{"compound": "rock salt RbBr", "space_group": "#225", "method": "MS2", "average volume per atom [Å3/atom]": 42, "measured": "volume 40.65 Å³/atom (diffraction)"}
{"compound": "body-centered cubic Ru", "method": "EAM (force field)", "average volume per atom [Å3/atom]": 13, "measured": "Ru (P63/mmc): volume 13.55 Å³/atom (diffraction)"}
{"compound": "Ge2SiN4", "space_group": "P21/m", "system": "-2.4% biaxial strain in the (010) plane", "method": "SevenNet-l3i5+D3(BJ) (machine-learned potential)", "average volume per atom [Å3/atom]": 11}
{"compound": "Cs2Pb2Br3I3", "space_group": "Cmmm", "system": "+1.5% biaxial strain in the (010) plane", "method": "GGA-PBEsol", "average volume per atom [Å3/atom]": 46}
{"compound": "SnZrO3", "space_group": "#221", "method": "DFT-LDA", "average volume per atom [Å3/atom]": 14}
{"compound": "CaB2CrO6", "space_group": "#148", "method": "PBE+U", "average volume per atom [Å3/atom]": 10}
{"compound": "CsKOs4O12", "space_group": "#119", "method": "r²SCAN", "average volume per atom [Å3/atom]": 14}
{"compound": "ordered FeGe0.25Si0.75", "space_group": "#146", "system": "biaxial ε∥ = +2%, (0001) plane", "method": "GGA-PBE", "average volume per atom [Å3/atom]": 12}
{"compound": "Ge2Bi2Se5", "space_group": "#8", "method": "r²SCAN", "average volume per atom [Å3/atom]": 28}
{"compound": "W2NbGeSi5", "space_group": "Cm", "method": "GGA-PBE", "average volume per atom [Å3/atom]": 14}
{"compound": "ordered W0.5Mo0.5O3", "space_group": "#74", "method": "r²SCAN", "average volume per atom [Å3/atom]": 14}
{"compound": "BaSrCuO3", "space_group": "#44", "method": "SevenNet-l3i5 (machine-learned potential)", "average volume per atom [Å3/atom]": 16}